Calculated properties

Q: What does DFT-r2SCAN give for a Ti atom occupying an Y lattice site (Ti_{Y}) in orthorhombic YSc4Hf (#38) (site fraction 1/6)?
A: The a-axis length is 5.193 angstrom, the length of lattice vector b is 3.312 angstrom, the c lattice constant is 17.47 angstrom, the mean dopant-site bond length (CN = 12) is 3.250 angstrom and the relative change in volume per atom is -1.905 %.

Q: What does DFT-r2SCAN give for a Fe atom occupying a Rh lattice site (Fe_{Rh}) in trigonal RhCu2 (#164) (site fraction 1/9)?
A: The a-axis length is 2.606 angstrom, the c lattice constant is 6.294 angstrom, the mean dopant-site bond length (CN = 12) is 2.601 angstrom and the relative change in volume per atom is -0.526 %.

Task: estimate the DFT-r2SCAN result for Ruddlesden-Popper Sr3Fe2O6 (#139) (remark: not the ground state).
Answer: a-axis length 3.893 angstrom, c lattice constant 19.96 angstrom, density 5.166 g/cm³, avg. NN distance rNN 2.090 angstrom and minimum nearest-neighbour distance 1.894 angstrom

Task: estimate the r2SCAN+D3(BJ) result for a Cl atom occupying a S lattice site (Cl_{S}) (site 2 of 7) in monoclinic Ta3WS7Se (#8) (site fraction 1/21).
Answer: a-axis length 5.710 angstrom, length of lattice vector b 3.297 angstrom, c lattice constant 24.68 angstrom, mean dopant-site bond length (CN = 3) 2.538 angstrom and relative change in volume per atom 0.024 %

Task: estimate the DFT-r2SCAN result for Hf substituting for Al in AlSb (F-43m) (1 in 27).
Answer: a-axis length 6.194 angstrom, mean dopant-site bond length (CN = 4) 2.788 angstrom and relative change in volume per atom 0.809 %

In experiments on Sr2ScSbO6 (P21/c), a = 5.691, b = 5.678 Å (powder, 295 K, joint X-ray and neutron Rietveld refinement in P21/n, on the paper's own axes). In experiments on Sr2ScSbO6 (tetragonal), the density is 5.49 g/cm³.
Q: What does DFT-HSE06 give for double perovskite Sr2ScSbO6 (#14)?
A: The a-axis length is 5.686 angstrom, the length of lattice vector b is 5.682 angstrom, the c lattice constant is 9.830 angstrom, the density is 5.609 g/cm³, the avg. NN distance rNN is 2.102 angstrom and the conventional-cell β is 125.3 deg.

Experiment gives Ta2AgF12 (P-1) a = 9.044, b = 5.596, c = 5.198 Å (diffraction, on the paper's own axes).
Q: What does r2SCAN+D3(BJ) give for triclinic Ta2AgF12 (#2)?
A: The a-axis length is 5.044 angstrom, the length of lattice vector b is 5.468 angstrom and the c lattice constant is 8.871 angstrom.

Task: estimate the DFT-r2SCAN result for cubic TiTaNbRh (#216).
Answer: a-axis length 6.370 angstrom

Task: estimate the DFT-r2SCAN result for monoclinic PtCu2Al (#12).
Answer: a-axis length 9.074 angstrom, length of lattice vector b 2.781 angstrom and c lattice constant 4.319 angstrom

Task: estimate the DFT-HSE06 result for orthorhombic K3YB2O6 (#58).
Answer: a-axis length 6.866 angstrom, length of lattice vector b 9.339 angstrom and c lattice constant 5.525 angstrom

Task: estimate the DFT-r2SCAN result for rhombohedral V3CrSnTe8 (#160).
Answer: a-axis length 7.981 angstrom and c lattice constant 20.26 angstrom

Q: What does DFT-HSE06 give for a Te atom occupying a Zn lattice site (Te_{Zn}) (site 2 of 3) in tetragonal Zn3P2 (site fraction 1/24)?
A: The a-axis length is 8.081 angstrom, the c lattice constant is 11.76 angstrom, the mean dopant-site bond length (CN = 4) is 2.641 angstrom and the relative change in volume per atom is 2.467 %.

Q: What does DFT-r2SCAN give for orthorhombic In3S4 (#65)?
A: The a-axis length is 7.789 angstrom, the length of lattice vector b is 10.66 angstrom, the c lattice constant is 3.836 angstrom, the density is 4.930 g/cm³, the avg. NN distance rNN is 2.649 angstrom and the mean In–neighbor distance (6 nearest neighbors) is 2.688 angstrom.

Task: estimate the DFT-r2SCAN result for orthorhombic Y3CuO (#63).
Answer: a-axis length 3.599 angstrom, length of lattice vector b 12.06 angstrom and c lattice constant 9.391 angstrom

Task: estimate the DFT-r2SCAN result for a Co atom occupying an In lattice site (Co_{In}) in chalcopyrite AgInSe2 (site fraction 1/8).
Answer: a-axis length 6.083 angstrom, c lattice constant 11.83 angstrom, mean dopant-site bond length (CN = 4) 2.389 angstrom and relative change in volume per atom -2.492 %

Q: What does DFT-r2SCAN give for a N atom occupying a S lattice site (N_{S}) (4-fold site) in orthorhombic Fe2AgS3 (#64) (site fraction 1/12)?
A: The a-axis length is 10.60 angstrom, the length of lattice vector b is 6.289 angstrom, the c lattice constant is 12.46 angstrom, the mean dopant-site bond length (CN = 2) is 1.696 angstrom and the relative change in volume per atom is -3.889 %.

Q: What does DFT-r2SCAN give for Al substituting for Ge (next to 2 Ge, 7 Si, 3 Ti and 2 Zr) in ZrTi3Ge3Si5 (P2) (1 in 9)?
A: The a-axis length is 4.941 angstrom, the length of lattice vector b is 8.508 angstrom, the c lattice constant is 5.030 angstrom, the mean dopant-site bond length (CN = 14) is 2.915 angstrom and the relative change in volume per atom is 0.132 %.

Q: What does DFT-r2SCAN give for MgCdHg2Te4 (I-42m)?
A: The a-axis length is 6.557 angstrom and the c lattice constant is 13.02 angstrom.

Q: What does DFT-r2SCAN give for cubic Ta3Co (#223)?
A: The a-axis length is 5.050 angstrom.

Task: estimate the DFT-r2SCAN result for an Ag atom occupying a Zn lattice site (Ag_{Zn}) in rhombohedral K4ZnSb2 (#166) (site fraction 1/4).
Answer: a-axis length 5.973 angstrom, c lattice constant 29.16 angstrom, mean dopant-site bond length (CN = 2) 2.621 angstrom and relative change in volume per atom 0.233 %

Q: What does DFT-r2SCAN give for rhombohedral Zr3Pd4 (#148)?
A: The a-axis length is 12.56 angstrom and the c lattice constant is 5.554 angstrom.

Task: estimate the DFT-PBEsol result for a Sn atom occupying a Pb lattice site (Sn_{Pb}) in tetragonal Pb2FeNbO6 (#139) (site fraction 1/6) (remark: not the ground state).
Answer: a-axis length 5.627 angstrom, c lattice constant 7.947 angstrom, mean dopant-site bond length (CN = 12) 2.804 angstrom and relative change in volume per atom -0.258 %

Task: estimate the DFT-r2SCAN result for an Au atom occupying a Hf lattice site (Au_{Hf}) (15-fold site) in hexagonal Hf5Ge3 (#193) (site fraction 1/20).
Answer: a-axis length 7.945 angstrom, c lattice constant 5.596 angstrom, mean dopant-site bond length (CN = 15) 3.413 angstrom and relative change in volume per atom 0.648 %

Task: estimate the DFT-r2SCAN result for a Fe atom occupying a Zn lattice site (Fe_{Zn}) in orthorhombic ZnGeO3 (#62) (site fraction 1/8).
Answer: a-axis length 5.084 angstrom, length of lattice vector b 7.307 angstrom, c lattice constant 5.002 angstrom, mean dopant-site bond length (CN = 4) 2.099 angstrom and relative change in volume per atom 0.321 %